Task: estimate the PET-MAD-S 1.6 (machine-learned potential) result for B1 ScSe.
Answer: volume per atom 20 Å^3/atom
In the lab, ScSe (Fm-3m) shows a volume of 20.09 Å³/atom (diffraction).